PBEsol predicts that Pb2FeLiO6 (001) (space group C2/c) (8.5-Å-thick slab) (remark: not the ground state) has a surface energy γ of 0.2 J/m^2.

HSE06 gives GaAu5Sc6 (010) (space group Cmmm) (14.3-Å-thick slab) (remark: doubtful: it includes the strain energy of another functional's geometry) a surface energy γ of 1.2 J/m^2.

PBEsol predicts that Sc2LaNO2 (11-20) (space group P-3m1) (4.8-Å-thick slab) has an electron work function of 2.6 eV.

BEEF-vdW predicts that TlAsTe2 (11-20) (space group R3m) (8.3-Å-thick slab) has an ionization potential of 4.8 eV.

SevenNet-0 (machine-learned potential) gives the Va_Al× defect (site 1 of 2) in AlInScN3 (space group P3m1) (36-atom simulation cell, with respect to the elemental phases) a formation enthalpy of 7.3 eV.

PBEsol predicts that half-Heusler BiPdLu has a volume per atom of 24 Å3/atom.

PBEsol gives LaSeO3F (001) (space group P2_1/m) (20.1-Å-thick slab) an ionization potential of 5.4 eV.

PBEsol gives HfTiIr2Ni4Ge4 (space group I4mm) (remark: doubtful: the cell and its end members may not have kept one structure) a TiIrNi2Ge2–HfIrNi2Ge2 mixing energy (P4mm endmembers as reference) of 3.748 meV atom⁻¹.

PET-OMat-S (machine-learned potential) predicts that Sn2Si5C6Ge (space group Cm) has a G_Hill of 108.4 GPa, a polycrystalline Young's modulus (Hill) of 262.8 GPa, a Voigt-Reuss-Hill Poisson ratio ν_VRH of 0.212 and a HV (empirical estimate) of 16.37 GPa.

r²SCAN gives Cd2Cu4Si2Te3S5 (space group Pm) an E_f of -0.4 eV per atom.

PBEsol+DMFT predicts that Ti6C3SO (space group C2) has a largest persistent d-electron local moment in the paramagnet of 0.102 Bohr magnetons, a largest instantaneous d-shell magnetic moment of 1.553 Bohr magnetons and a mass enhancement m*/m of 1.161.

HLE17 predicts that the Fr_i× defect in AuFr4Cl3 (space group Cmmm) (32-atom host supercell) has a calculated maximum gap around the Fermi energy of 3.224 eV and a calculated energy of the lowest unoccupied state relative to the highest occupied state of 0.178 eV.

LDA predicts that NiTaGe (space group P-62m) has a N(E) within ~0.4 eV of EF of 0.697 states/eV per atom.

PBEsol gives the Va_V× defect (site 2 of 2) in NbTaV2O8 (space group Cmm2) (24-atom host supercell) a N(E) within ~0.4 eV of EF of 0.273 states/eV per atom, a spin polarisation of the electronic states near the Fermi level of 78.94 %, a net spin magnetisation per cell of 2.998 Bohr magnetons and a max. atomic spin moment ms of 1.206 Bohr magnetons.

SOGGA11 predicts that the Pd_Sn defect in stannite SnZnAg2S4 (1/4 substitution) (remark: doubtful) has a net spin magnetisation per cell of 0.319 Bohr magnetons and a max. atomic spin moment ms of 0.030 Bohr magnetons.

HSE06 predicts that Co6BaAs4 (space group I4/mmm) has a N(E) within ~0.4 eV of EF of 0.343 states/eV per atom.

HISS gives Bi4ZnMgSr2 (100) (space group I-4m2) (4.5-Å-thick slab) an ionization potential of 4.5 eV.

SevenNet-0 (machine-learned potential) gives Nb2GeO6 (space group Cc) a G_Hill of 43.39 GPa, a polycrystalline Young's modulus (Hill) of 111.3 GPa and a Voigt-Reuss-Hill Poisson ratio ν_VRH of 0.283.

r²SCAN gives Co2Ag3Al3 (space group Cm) (remark: doubtful) an E_f of 0.0 eV per atom.

MS-PBEl predicts that a sheet of TaSn2S4Se2 (space group Cm) (2 layers) (remark: doubtful) has an electron work function of 5.3 eV.

r²SCAN gives the In_i× defect in Ga2In5P3Sb4 (space group Cm) (42-atom host supercell) (remark: doubtful) a net spin magnetisation per cell of 0.000 Bohr magnetons and a max. atomic spin moment ms of 0.000 Bohr magnetons.

HSE06+D3(BJ) predicts that the Va_In× defect (site 4 of 4) in In4Se3S (space group R3m) (32-atom simulation cell, with respect to the elemental phases) (remark: doubtful: it includes the strain energy of another functional's geometry) has a formation enthalpy of 3.1 eV.

r²SCAN predicts that GaV3C (110) (space group Cmcm) (5.7-Å-thick slab) has a surface energy γ of 2.9 J/m^2.

r2SCAN+D3(BJ) predicts that the Va_S× defect (site 2 of 3) in Zn8S3Se3Te2 (space group P3m1) (48-atom simulation cell, with respect to the elemental phases) has a formation enthalpy of 4.4 eV.

HSE06 gives Be substituting for Al in Al (space group I4/mmm) (1 in 36) a substitutional energy of 0.7 eV.

TM gives the As_Te defect (site 3 of 5) in low-temperature triclinic IrTe2 (1/30 substitution) (remark: doubtful: it includes the strain energy of another functional's geometry) a substitutional energy of 0.3 eV.

r2SCAN+D3(BJ)-ATM gives the Va_Pd× defect (next to 6 Cu and 6 Pd) in Cu4Pd5 (space group I4/mmm) (27-atom host supercell) a N(E) within ~0.4 eV of EF of 0.830 states/eV per atom.

PBEsol predicts that the Li_Cu defect (next to 8 Cu and 4 Ni) in Cu3Ni (space group P4/mmm) (1/24 substitution) has a substitutional energy of 0.0 eV.

MACE-MPA-0 (machine-learned potential) gives Ga6Co5Mn (space group Immm) a volume per atom of 12 Å3/atom.

OFR2 predicts that a nanosheet of NbSiSe (space group P4/nmm) (1-layer-thick film) (remark: doubtful: it includes the strain energy of another functional's geometry) has an E_f of -0.7 eV per atom.

Experiment gives undoped TiSr2O3F2 (P4/nmm) a band gap of 3.36 eV (powder, 295 K, diffuse reflectance). r²SCAN gives substitutional vanadium on the titanium site in TiSr2O3F2 (space group P4/nmm) (V doping level: 25%) (remark: doubtful) a calculated maximum gap around the Fermi energy of 0.880 eV.

HSE06 predicts that a slab cut parallel to the (100) plane of ZrPdAs2 (ca. 8 Å thick, in the ordered crystal's own setting, outermost Pd sites occupied by Pt) has a N(E) within ~0.2 eV of EF of 0.507 states/eV per atom.